Q: What does HSE06 give for trigonal BaBe2Al2HfO8 (P-3, no. 147)?
A: The atomic volume is 10.7 A^3/atom.

Task: estimate the HSE06 result for trigonal CoCl2 (cobalt chloride) (P-3m1, no. 164).
Answer: calculated minimum vertical gap between the valence and conduction bands 4.20 eV
In the lab, CoCl2 (R-3m) shows an optical gap of 3.35 eV (single crystal, charge-transfer absorption edge).